HSE06 predicts that a neutral Ru-on-Th antisite in ThRuSi3 (I4mm) (25-atom cell) has an electronic DOS in a window of about ±0.4 eV centered on the Fermi energy of 0.279 states/eV per atom. r2SCAN gives the (001) surface of Li1 Lu1 S2 (No. 141) (film thickness 8.1 Å) an ionization energy of 5.25 eV. rVV10 gives LiSO3F (C2/m) an average volume per atom of 12.7 Å^3/atom. In the lab, LiSO3F (C2/m) shows a volume of 13.50 Å³/atom (diffraction). TM gives a neutral vacant gold site (VAu) in Au1 Ca2 Pd1 (No. 123) (supercell of 32 atoms) an electronic DOS in a window of about ±0.4 eV centered on the Fermi energy of 0.473 states/eV per atom.